We ran r2SCAN+rVV10 on Pb3Zr2TiO9 (Cm) and found that its calculated widest DOS gap near the Fermi level EF is 3.095 eV and its calculated HOMO-LUMO gap is 3.095 eV.
We ran PBE0 on Ag substituting for Cu in CuTa2O6 (Imm2) (1 in 4) (remark: doubtful) and found that its calculated widest DOS gap near the Fermi level EF is 2.600 eV. Experiment gives undoped CuTa2O6 (phase not stated) a band gap of 2.4 eV (approximate).
We ran RS-DDH on an iridium-for-strontium substitution in tetragonal SrCu2O2 (No. 141) (25% Ir substitution) (remark: doubtful: the moment doesn't fit the electron count, so bands are partly filled on this k-mesh) and found that its calculated widest DOS gap near the Fermi level EF is 1.023 eV, its calculated HOMO-LUMO gap is 0.000 eV, its total spin moment ms of the cell is 2.5 μB and its largest on-site spin moment is 1.711 μB. In experiments on undoped SrCu2O2 (I41/amd), the band gap is 3.34 eV (polycrystal, spectroscopic ellipsometry).
When a neutral oxygen vacancy (site 1 of 3) in monoclinic CaNb2O6 (No. 12) (36-site supercell) is calculated with r²SCAN, the calculated widest DOS gap near the Fermi level EF is 3.389 eV and the calculated HOMO-LUMO gap is 0.736 eV.
We ran GGA-PBEsol on a phosphorus-for-sulfur substitution in orthorhombic Cd3STe2 (No. 44) (1/5 substitution) and found that its calculated widest DOS gap near the Fermi level EF is 0.543 eV and its calculated HOMO-LUMO gap is 0.000 eV.
We ran M08-SO on monoclinic Cd3Hg2Se2Te3 (No. 8) and found that its calculated widest DOS gap near the Fermi level EF is 2.375 eV and its calculated HOMO-LUMO gap is 2.375 eV.
We ran HSE06 on a technetium-for-manganese substitution in a sheet of Mn2NiO8 (1/6 substitution) and found that its calculated widest DOS gap near the Fermi level EF is 3.053 eV, its calculated HOMO-LUMO gap is 3.053 eV, its total spin moment ms of the cell is 6 μB and its largest on-site spin moment is 1.726 μB.
We ran r2SCAN+rVV10 on tetragonal SrCaSb (No. 139) and found that its calculated widest DOS gap near the Fermi level EF is 0.310 eV and its calculated HOMO-LUMO gap is 0.310 eV.
We ran GGA-PBEsol on a zinc-for-gold substitution in orthorhombic K2AuBi (No. 63) (25% Zn substitution) and found that its calculated widest DOS gap near the Fermi level EF is 0.737 eV and its calculated HOMO-LUMO gap is 0.000 eV.
We ran HSE06 on a potassium-for-lithium substitution (site 2 of 2) in Föppl-structure LiO (1/16 substitution) and found that its calculated widest DOS gap near the Fermi level EF is 4.359 eV and its calculated HOMO-LUMO gap is 4.359 eV. Experimentally, undoped LiO (P63/mmc) has an optical gap of 3.0 eV (powder, 295 K, UV/Vis diffuse reflectance).
We ran BEEF-vdW on a neutral Sc vacancy (site 3 of 3) in Y4Sc3InN8 (R3m) (48-atom cell) (remark: doubtful: the moment doesn't fit the electron count, so bands are partly filled on this k-mesh) and found that its calculated widest DOS gap near the Fermi level EF is 0.600 eV and its calculated HOMO-LUMO gap is 0.000 eV.
When Ti substituting for Ge in ZnGeO3 (Pnma) (25% Ti) is calculated with GGA-PBEsol, the calculated widest DOS gap near the Fermi level EF is 2.628 eV and the calculated HOMO-LUMO gap is 2.628 eV.
When a phosphorus-for-nitrogen substitution (next to 3 Sc and 3 Y) in trigonal YSc4InN6 (No. 164) (1/18 substitution) is calculated with r²SCAN, the calculated widest DOS gap near the Fermi level EF is 0.449 eV and the calculated HOMO-LUMO gap is 0.449 eV.
We ran LDA on a nickel-for-aluminum substitution in rhombohedral LaAlO3 (12.5% Ni substitution) (remark: doubtful) and found that its calculated widest DOS gap near the Fermi level EF is 1.680 eV. When undoped LaAlO3 (R-3c) is measured, the band gap is 5.6 eV (single crystal, optical measurement).
When delafossite AgAlO2 (No. 166) is calculated with DD-r2SCANH, the calculated widest DOS gap near the Fermi level EF is 3.216 eV and the calculated HOMO-LUMO gap is 3.216 eV. Experimentally, it has an optical gap of 3.6 eV (powder, diffuse reflectance).
We ran GGA-PBEsol on a gallium-for-carbon substitution in cubic SiC2N4 (No. 224) (1/16 substitution) and found that its calculated widest DOS gap near the Fermi level EF is 3.508 eV.
When hexagonal BaZnCO3F2 (No. 176) is calculated with HSE06, the calculated widest DOS gap near the Fermi level EF is 7.014 eV and the calculated HOMO-LUMO gap is 7.014 eV.
When neutral interstitial rhodium in trigonal Rb2KRhCl6 (No. 164) (30-site supercell) is calculated with HSE06 (remark: doubtful), the calculated widest DOS gap near the Fermi level EF is 1.075 eV.
We ran r2SCAN0 on Li2CaBr4 (C2/m) and found that its calculated widest DOS gap near the Fermi level EF is 7.036 eV and its calculated HOMO-LUMO gap is 7.036 eV.
We ran optPBE-vdW on a tellurium-for-selenium substitution in rhombohedral Pb2Cd2S3Se (No. 166) (1/4 substitution) and found that its calculated widest DOS gap near the Fermi level EF is 0.565 eV and its calculated HOMO-LUMO gap is 0.565 eV.
When a selenium-for-tellurium substitution in tetragonal AgAl3As2Te2 (No. 115) (1/8 substitution) is calculated with r2SCAN+D3(BJ), the calculated widest DOS gap near the Fermi level EF is 1.137 eV and the calculated HOMO-LUMO gap is 1.137 eV.
We ran HSE06 on aluminum on a lattice site (site 1 of 4) in monoclinic Si (No. 12) (2.08% Al substitution) and found that its calculated widest DOS gap near the Fermi level EF is 0.677 eV and its calculated HOMO-LUMO gap is 0.000 eV. When undoped Si (Fd-3m) is measured, the band gap is 1.11 eV (300 K).
When O substituting for F in CsHgFCl2 (P21/m) (1 in 6) is calculated with r2SCAN-L, the calculated widest DOS gap near the Fermi level EF is 1.652 eV and the calculated HOMO-LUMO gap is 1.058 eV.
We ran HSE06 on HgMnO3 (R-3) and found that its calculated widest DOS gap near the Fermi level EF is 2.637 eV, its calculated HOMO-LUMO gap is 2.637 eV and its largest on-site spin moment is 2.767 μB.
We ran HSE06 on tetragonal Y2CdSe4 (No. 141) and found that its calculated widest DOS gap near the Fermi level EF is 1.492 eV and its calculated HOMO-LUMO gap is 1.492 eV.
We ran HSEsol on a neutral F vacancy (site 2 of 3) in a sheet of AuCoF6 (32-atom cell) and found that its calculated widest DOS gap near the Fermi level EF is 2.065 eV, its total spin moment ms of the cell is 15 μB and its largest on-site spin moment is 3.129 μB.
When an arsenic-for-sulfur substitution (next to 2 Ac, 1 La and 3 Rb) in monoclinic Rb2AcLaS4 (No. 10) (1/16 substitution) is calculated with GGA-PBEsol, the calculated widest DOS gap near the Fermi level EF is 1.638 eV and the calculated HOMO-LUMO gap is 0.068 eV.
When neutral interstitial beryllium in monoclinic BeZn6S4Te3 (No. 8) (28-site supercell) is calculated with r2SCAN+D3(BJ), the calculated widest DOS gap near the Fermi level EF is 1.230 eV and the calculated HOMO-LUMO gap is 1.230 eV.
We ran HISS on Ba3MgFe2O9 (P-3m1) and found that its calculated widest DOS gap near the Fermi level EF is 1.527 eV, its calculated HOMO-LUMO gap is 1.527 eV and its largest on-site spin moment is 2.923 μB.
We ran HSE06 on chalcopyrite ZnSiP2 (I-42d) and found that its calculated widest DOS gap near the Fermi level EF is 1.980 eV and its calculated HOMO-LUMO gap is 1.980 eV. As measured, it has a band gap of 2.1 eV (chalcopyrite).
When an aluminum-for-germanium substitution (site 2 of 2) in monoclinic Co2Ge3O8 (No. 12) (1/6 substitution) is calculated with r2SCAN+rVV10 (remark: doubtful: the run may have ended in a false, metastable or unconverged electronic or spin state), the calculated widest DOS gap near the Fermi level EF is 1.148 eV and the calculated HOMO-LUMO gap is 0.000 eV.
We ran HSE06 on a tantalum-for-tin substitution in ilmenite-type ZnSnO3 (No. 148) (1/8 substitution) and found that its calculated widest DOS gap near the Fermi level EF is 3.229 eV and its calculated HOMO-LUMO gap is 0.000 eV. Experimentally, undoped ZnSnO3 (R-3) has a band gap of 3.7 eV (powder, optical absorption).